Computed values

tetragonal Br5 Cs4 Tl1 (space group I4)
functional: HSE06
volume: 47.6 Å³ per atom

monoclinic O2 Ru2 S4 Sr1 (space group C2), -2% biaxial strain in the (001) plane
functional: MACE-MPA-0 (machine-learned potential)
remark: doubtful: it relaxed to a cell whose proportions differ from the given one's by over 8%
volume: 19.0 Å³ per atom

tetragonal Au1 N1 Pd1 Sr2 (space group P4/mmm)
functional: HSE12
volume: 22.5 Å³ per atom

orthorhombic O3 Si1 Zn1 (space group Amm2)
functional: rigid-ion Morse (force field)
volume: 12.7 Å³ per atom
lab value: O3 Si1 Zn1 (C2/c): volume 11.05 Å³/atom (diffraction)

tetragonal Al5 Ir2 Rh3 (space group P4/mmm)
functional: MACE-MPA-0 (machine-learned potential)
volume: 13.6 Å³ per atom

tetragonal Al2 Fe1 Pt1 (space group P4/mmm)
functional: HSE06
volume: 12.6 Å³ per atom

monoclinic CoAs2
functional: r2SCAN
volume: 15.3 Å³ per atom
lab value: volume 15.42 Å³/atom (diffraction)

trigonal Cu2 K1 Na1 Se2 (space group P-3m1)
functional: PBEsol
volume: 21.6 Å³ per atom

In4NAs3 (space group R3m), -0.8% biaxial strain in the (0001) plane
functional: GFN1-xTB (tight binding)
volume: 24.4 Å³ per atom

Cd4S3Se (space group Cm)
functional: PET-OMat-S (machine-learned potential)
volume: 27.1 Å³ per atom

V6C3N2 (space group C2/m)
functional: PET-OMAD-S (machine-learned potential)
volume: 9.3 Å³ per atom

orthorhombic Pt1 Si1 Ti1 (space group Pnma)
functional: TM
volume: 14.6 Å³ per atom

monoclinic Cd1 Na2 S3 Si1 Te1 (space group Cm)
functional: PBEsol
volume: 24.7 Å³ per atom

cubic Ag1 Ti3 (space group Pm-3n)
functional: r2SCAN
volume: 16.7 Å³ per atom
lab value: Ag1 Ti3 (P4/mmm): volume 17.31 Å³/atom (diffraction)

triclinic Cu1 Hg1 In1 Te3 (space group P1)
functional: r2SCAN
volume: 32.0 Å³ per atom

cubic Ti1 V1 Zr2 (space group F-43m)
functional: r2SCAN
remark: doubtful
volume: 20.1 Å³ per atom

orthorhombic Al1 V2 (space group Cmcm)
functional: GAM
volume: 13.9 Å³ per atom

monoclinic As3 Cd1 Ge1 In2 Sb1 (space group Cm)
functional: B3LYP+SOC
volume: 29.9 Å³ per atom

KCuH2 (space group C2/m)
functional: AM05
volume: 16.0 Å³ per atom

rutile VO2
functional: HSE12s
volume: 9.6 Å³ per atom
lab value: volume 9.77 Å³/atom (diffraction)

hexagonal Al2 C1 Mo2 (space group P6_3/mmc)
functional: BEEF-vdW
volume: 14.7 Å³ per atom

tetragonal B1 Cs1 N2 Na2 (space group I4/mmm)
functional: rev-vdW-DF2
volume: 16.6 Å³ per atom

rhombohedral Hg1 Te5 Zn4 (space group R3m), +3% uniaxial strain along [1-100]
functional: vdW-DF-C09
volume: 29.4 Å³ per atom

monoclinic Ba1 Ca1 Sr2 Te4 (space group P2/m), -0.5% biaxial strain in the (100) plane
functional: r²SCAN+SOC
volume: 37.8 Å³ per atom

tetragonal Mo2 Sc1 Si2 (space group P4/mbm)
functional: HSE06
volume: 15.1 Å³ per atom

trigonal Se, -3% biaxial strain in the (10-10) plane
functional: rev-vdW-DF2
volume: 24.8 Å³ per atom
lab value: unstrained Se (P3221): volume 27.10 Å³/atom (diffraction)

orthorhombic Nb1 S8 Ta2 Ti1 (space group Pmm2)
functional: r²SCAN+rVV10
volume: 19.8 Å³ per atom

TiPS (space group Immm)
functional: PET-OMat-S (machine-learned potential)
volume: 15.5 Å³ per atom

triclinic Cd1 Mg1 S3 Zn1 (space group P1)
functional: MACE-MPA-0 (machine-learned potential)
volume: 23.0 Å³ per atom

gamma-MoC (space group P-6m2), -1% biaxial strain in the (0001) plane
functional: r²SCAN+rVV10
volume: 10.2 Å³ per atom

monoclinic Cd3 S1 Se2 Te1 Zn1 (space group Cm)
functional: Stillinger-Weber (force field)
volume: 27.0 Å³ per atom

Co2NiAl3 (space group C2/m), -1.5% biaxial strain in the (001) plane
functional: r²SCAN+rVV10
volume: 11.6 Å³ per atom